{"formula": "LiAlSe2", "sg": "I-42d", "xc": "RPBE", "formation energy [eV per atom]": -1.06}
{"formula": "B₄N₃P(112̄0) surface", "sg": "P3m1, No. 156", "case": "6.7 Å thick film", "xc": "PBEsol", "ionization potential [eV]": 4.75}
{"formula": "rhombohedral GeSe", "sg": "R3m", "case": "sheet, 2 layers", "measured": "GeSe (orthorhombic (GeS-type, Pnma)): ionisation energy 5.47 eV (photoemission)", "xc": "HSE06@PBE", "remark": "doubtful", "ionization potential [eV]": 5.84}
{"formula": "Ga₂In₄P₃As₃", "sg": "P3m1, No. 156", "xc": "SCAN", "remark": "doubtful: it includes the strain energy of another functional's geometry", "formation energy [eV per atom]": -0.32}
{"formula": "Al4In2P3As3", "sg": "Cm", "xc": "PBEsol", "remark": "doubtful: it includes the strain energy of another functional's geometry", "formation energy [eV per atom]": -0.38}
{"formula": "PdAu", "case": "(11-20) film, about 7 Å thick ({110} on the underlying cubic axes), with Ni for the outermost Pd", "xc": "PBE", "spin polarisation near the Fermi level [%]": -54.53, "largest spin moment on one atom [μB]": 0.846}
{"formula": "rutile GeO₂", "case": "substitutional Bi impurity at the Ge site (Bi_Ge), 1 out of 8", "xc": "PBEsol", "remark": "doubtful", "substitution energy [eV]": 4.20}
{"formula": "L10 ZnNi", "xc": "PBE", "density of states within about 0.4 eV of the Fermi level [states/eV per atom]": 0.390}
{"formula": "Zr₃Au₂CuCs₃N₆", "sg": "C222, No. 21", "xc": "MACE-MPA-0 (machine-learned potential)", "highest zone-centre vibration of the computed cell [cm⁻¹]": 500.7}
{"formula": "KCsNO₈Br", "sg": "F222, No. 22", "xc": "PBE", "volume [Å³ per atom]": 18.6}
{"formula": "Sn₂Si₃CGe₄", "sg": "Imm2, No. 44", "case": "substitutional In impurity at the Si site (In_Si) (site 3 of 3), 1 out of 9", "xc": "optB86b-vdW", "remark": "doubtful: it includes the strain energy of another functional's geometry", "substitution energy [eV]": 0.48}
{"formula": "ordered CdS₀.₆Se₀.₄(112̄0) surface", "sg": "R3̄m, No. 166", "case": "5.9 Å thick film", "xc": "PBE", "surface energy [J/m²]": 0.61}